Calculated properties

[r2SCAN+SOC] CuAu (P-3m1, #164), same cell size and shape as PtAu: density of states within about 0.2 eV of the Fermi level = 0.300 states/eV per atom, mean Fermi velocity = 10.81 10⁵ m/s
[r²SCAN] CaMg₃Bi₂N₆ (P1, #1): electron effective mass = 0.22 m_e
[rVV10] GeC₂N₂S₂ (P-1, #2), same cell size and shape as SnC₂N₂S₂ (remark: without LO-TO splitting): highest zone-center phonon = 2063 cm-1
[r2SCAN+rVV10+SOC] Hf₃Ti₃Mo₂WCu₃ (Imm2, #44): density of states within about 0.4 eV of the Fermi level = 0.705 states/eV per atom
[MS-B86bl] dimolybdenum nitride (Pmmn, #59): volume = 12.0 Å³/atom [lab value: Mo2N (I41/amd): volume = 11.76 Å³/atom (diffraction)]
[GGA-PBEsol] CuAl2-type iron digermanide, (110)-plane biaxial strain: +2.4%, cell clamped out of plane: magnetic moment = 0.38 μB/atom
[rVV10] AuTlBr4 (C2/m): shear modulus (Hill average) = 5.19 GPa, Young's modulus (Hill average) = 14.19 GPa, Poisson's ratio (Hill average) = 0.366
[r²SCAN] Sr₂CdAsSb (Cmc2₁, #36): volume = 31.5 Å³/atom
[HSE06] barium aluminate (Ama2, #40), (001)-plane biaxial strain: +2%, cell clamped out of plane: calculated smallest direct gap = 5.461 eV [lab value: BaAl2O4 (P63): optical gap = 6.5 eV (roughly, at 10 K, by ultraviolet excitation spectroscopy, on a powder)]
[GGA-PBEsol] TaV3Pt4 (I4/mmm): volume = 14.3 Å³/atom
[HLE17] LaSnP₂ (P4/mmm, #123) (remark: doubtful): density of states within about 0.4 eV of the Fermi level = 0.374 states/eV per atom
[r2SCAN+D3(BJ)] chlorine (P2₁/c, #14), at 4.5 GPa: lowest optical phonon at the zone centre (negative if imaginary) = 105.5 cm⁻¹